Calculations on Ba11Te3S6F4 (R-3m) with HSE06 yield a computed band gap of 1.99 eV.
With r2SCAN+D4, we obtain for ThTeIF (#11) a computed band gap of 2.05 eV.
With r²SCAN, we obtain for RbY2F7 (#65) a computed band gap of 7.47 eV.
With r2SCAN+rVV10, we obtain for BiPO4 (P21/m) a computed band gap of 4.45 eV. When it is measured, the optical gap is 4.2 eV (from a Tauc plot for an indirect gap, at an unstated temperature, by diffuse reflectance, on a powder).
Calculations on Tl2C2O5 (#15) with HSE06 yield a computed band gap of 4.33 eV.
With r2SCAN+rVV10, we obtain for CeBC (#12) a computed band gap of 0.00 eV.
With r²SCAN, we obtain for CaP2SO9 (P21) a computed band gap of 6.23 eV.
With HSE06, we obtain for potassium tetraselenoantimonate (#36) a computed band gap of 2.39 eV.
Calculations on YPd3H (#221) with r2SCAN+rVV10 yield a computed band gap of 0.00 eV.
Calculations on ScNbSb (#63) with r2SCAN+rVV10 yield a computed band gap of 0.00 eV.
With r²SCAN, we obtain for LuMg2 (#129) a computed band gap of 0.00 eV.
With r2SCAN+rVV10, we obtain for Na2Th4P5 (#164) a computed band gap of 0.00 eV.